| crystal | space group | system | theory | volume [Å³ per atom] | observed |
|---|---|---|---|---|---|
| cubic calcium fluoride | - | +1% uniaxial deformation along [111] | HSE06 hybrid DFT | 13.7 | unstrained CaF2 (Fm-3m): volume = 13.58 Å³/atom (diffraction) |
| PtNiFe6N2 | P4/mmm | ordered P4/mmm structure with 33% unlike-atom pairs | r2SCAN meta-GGA | 11.1 | - |
| trirutile-type magnesium tantalate | - | -3% uniaxial deformation along [110] | r2SCAN+SOC | 11.1 | unstrained MgTa2O6 (P42/mnm): volume = 11.38 Å³/atom (diffraction) |
| CuAg2SiSe4 | I-42m | - | DFT (PBEsol) | 22.7 | - |